DFT results

At the DFT (PBEsol) level, Sb5Se8 (space group F-43m, no. 216) shows a Poisson's ratio (Voigt–Reuss–Hill average) of 0.438, a polycrystalline longitudinal sound velocity of 2.656 km/s, a polycrystalline shear wave velocity of 0.880 km/s and a ΘD (elastic) of 95.15 K. At the PET-OMat-S (machine-learned potential) level, the (100) surface of AgCuIn2Te4 (space group I-42m) (15.8 Å film) shows a specific surface energy of 0.6 J/m^2. According to DFT (PBEsol), the Au2PtSc4Zn(11-20) surface (space group R-3m, no. 166) (7.0 Å thick film) has a mean density of states in a window of roughly ±0.2 eV centred on EF of 0.904 states/eV per atom. According to DFT (r2SCAN), the NbSiTi(10-10) surface (space group P-62m, no. 189) (17.6 Å thick film) has a mean density of states in a window of roughly ±0.2 eV centred on EF of 0.619 states/eV per atom. At the DFT (r2SCAN) level, a Se substitutional on Sb (site 1 of 6) in Al3As2In5Sb6 (space group Pm, no. 6) (1 out of 12) shows a cell length a of 9.026 Å, a lattice constant b of 4.425 Å, a lattice parameter c of 12.41 Å, a mean distance between the dopant and its 4 nearest neighbours of 2.748 Å and a relative change in mean atomic volume of -0.486 %. At the hybrid DFT (HSE06) level, a Ni substitutional on Au (14-fold site) in Au8BiCu4 (space group C2/m, no. 12) (1 out of 16) shows a substitutional energy of 0.6 eV. According to hybrid DFT (HSE06), a neutral Cu-on-Al antisite in CaCu2Al (space group P63/mmc) (32-atom cell, from the pure elements) (remark: doubtful: it includes the strain energy of another functional's geometry) has a formation enthalpy of 0.8 eV. According to DFT (PBEsol), a Pt substitutional on Ni (site 1 of 2) in Co2Hf3Ni4Si6 (space group C2/m, no. 12) (1 out of 12) has a mean density of states in a window of roughly ±0.4 eV centred on EF of 0.612 states/eV per atom, a DOS spin polarization near EF of -3.13 %, a total spin moment ms of the cell of 3.524 μ_B and a largest atomic spin magnetic moment of 0.392 μ_B. According to DFT (r2SCAN), the Ag2Pt(100) surface (space group P2/m, no. 10) (20.8 Å thick film) has a vacuum work function of 4.8 eV. According to MS0, the AsCaLi(001) surface (space group Pnma, no. 62) (15.7 Å thick film) has an E_vac − E_CBM of 1.6 eV. At the r2SCAN0 level, wurtzite-stannite Cu2GeMnS4 shows a theoretical width of the largest electronic gap close to EF of 2.733 eV, a theoretical energy gap between occupied and unoccupied states of 2.733 eV and a largest atomic spin magnetic moment of 4.495 μ_B. In experiments on it, the band gap is 2.21 eV and the ordered moment is 4.3 μB (for Mn, neutron diffraction). At the HISS level, GaMnNiRu (space group F-43m, no. 216) shows a magnetic moment per atom of 1.2 Bohr magnetons per atom. At the MACE-MPA-0 (machine-learned potential) level, O4PtRu (space group P21/c, no. 14) shows a bulk modulus K of 197 GPa. At the DFT (PBEsol) level, the Hf2N2Ti(001) surface (space group C2/m, no. 12) (22.5 Å thick film) shows a mean density of states in a window of roughly ±0.2 eV centred on EF of 0.517 states/eV per atom. According to DFT (LDA), the C3Ta2Y2(001) surface (space group C2/m, no. 12) (5.4 Å thick film) has a mean density of states in a window of roughly ±0.2 eV centred on EF of 0.748 states/eV per atom. At the DFT (LDA) level, the (100) surface of Cu2Ru3O8 (space group C2/m) (14.1 Å film) shows a magnetic moment per atom of 0.1 Bohr magnetons per atom.